DFT results

We ran r2SCAN on WMo3 (No. 10) (-2.4% axial strain in the [001] direction) and found that its V/N is 16 Å^3/atom.
We ran HSE06@PBE on Mg5Cd3S8 (No. 81) (-0.5% axial strain in the [100] direction) and found that its computed minimum direct energy gap is 3.469 eV.
We ran AM05 on In2GaBAs4 (No. 82) (-2% (100) biaxial strain) and found that its electron effective mass is 0.06 m_0.
When Ba2FeNbO6 (No. 38) (-0.8% (001) biaxial strain) is calculated with SevenNet-0 (machine-learned potential), the total energy per atom referenced to zero strain is 1.403 meV atom⁻¹ and the mean in-plane stress (negative in compression) is -1.990 GPa.
We ran LDA on NbP (P-6m2) (remark: doubtful: it includes the strain energy of another functional's geometry) and found that its energy relative to the I41md phase is 10.48 meV atom⁻¹.
When BeGeCTe (No. 24) is calculated with PBEsol, the V/N is 17 Å^3/atom.
In the lab, MgGeO3 (R-3) shows a highest zone-centre phonon of 719 cm⁻¹ (powder, 293 K, Raman spectroscopy). When MgGeO3 (P4mm) is calculated with PBE+D3(BJ) (remark: without LO-TO splitting), the top zone-centre optical mode is 747 cm-1.
When MgO (No. 186) is calculated with PBE+D4, the hole eff. mass (directional harmonic avg.) is 1.073 m_0.
When PbCdS2O6 (No. 6) (+3% axial strain in the [001] direction) is calculated with HSE06@PBE, the computed minimum direct energy gap is 4.663 eV.
We ran LDA (VWN) on TaP (No. 187) ((11-20) plane strained biaxially by -2.25%, remaining dimensions unchanged) and found that its N(E) within ~0.2 eV of E_F is 0.159 states/eV per atom and its mean Fermi velocity ⟨v_F⟩ is 4.366 10⁵ m/s.
As measured, Cr (Fm-3m) has a volume of 12.46 Å³/atom (diffraction). We ran PET-OMat-S (machine-learned potential) on fcc Cr and found that its V/N is 12 Å^3/atom.
When InScAsCl (No. 160) (in the InGaAsCl lattice) is calculated with rev-vdW-DF2, the ⟨d_NN⟩ is 2.640 Å and the average distance from the Sc site to its 3 nearest neighbors is 2.500 Å.
When kotulskite (PdTe) is calculated with LDA, the N(E) within ~0.2 eV of E_F is 0.490 states/eV per atom and the mean Fermi velocity ⟨v_F⟩ is 5.995 10⁵ m/s.
In experiments on unstrained Fe0.5Ni0.5 (alloy, Fm-3m), the ordered moment is 2.6 μB (for Fe, neutron diffraction and magnetometry). When L10 NiFe (P4/mmm) (+2% biaxial strain in the (110) plane) is calculated with LDA, the N(E) within ~0.2 eV of E_F is 0.804 states/eV per atom, the mean Fermi velocity ⟨v_F⟩ is 3.668 10⁵ m/s, the spin polarisation near the Fermi level is -8.81 %, the max. atomic spin moment m_s is 2.307 Bohr magnetons, the total energy per atom referenced to zero strain is 6.444 meV atom⁻¹ and the mean in-plane stress (negative in compression) is 4.638 GPa.
We ran PET-OMAD-S (machine-learned potential) on InGaBi2 (No. 156) and found that its V/N is 35 Å^3/atom.
When Sn2S3Te (No. 5) (under an applied pressure of 1.5 GPa) is calculated with PBE+D3(BJ), the computed minimum direct energy gap is 0.853 eV.
We ran PET-OMat-S (machine-learned potential) on Cu7GeSi (No. 156) and found that its V/N is 12 Å^3/atom.
When inverse perovskite LiSrH3 (Pm-3m) is calculated with PBE, the heat of formation is -0.5 eV atom⁻¹.
We ran PBEsol on Ba2ZrSnO6 (No. 123) (+3% (100) biaxial strain) (remark: without LO-TO splitting) and found that its top zone-centre optical mode is 624 cm-1.
We ran PBE on beta′-AgZn (Pm-3m) and found that its N(E) within ~0.2 eV of E_F is 0.242 states/eV per atom and its mean Fermi velocity ⟨v_F⟩ is 14.12 10⁵ m/s.
When In3GaP4 (No. 215) (-2% (001) biaxial strain) is calculated with PBEsol, the V/N is 24 Å^3/atom.
When Pb2SnTiO6 (No. 160) (+2% (0001) biaxial strain) is calculated with PBE, the softest optical mode frequency at q = 0 (negative if unstable) is -84.12 cm-1, the mean clamped-ion dielectric constant is 6.658, the long-wavelength index of refraction (isotropic average) is 2.580 and the refractive index difference n_e − n_o is -0.060.
When CuZnO2 (No. 156) is calculated with PBEsol (remark: without LO-TO splitting), the top zone-centre optical mode is 507 cm-1.
We ran PBEsol on PtCo2NiB4 (No. 6) and found that its N(E) within ~0.2 eV of E_F is 0.521 states/eV per atom.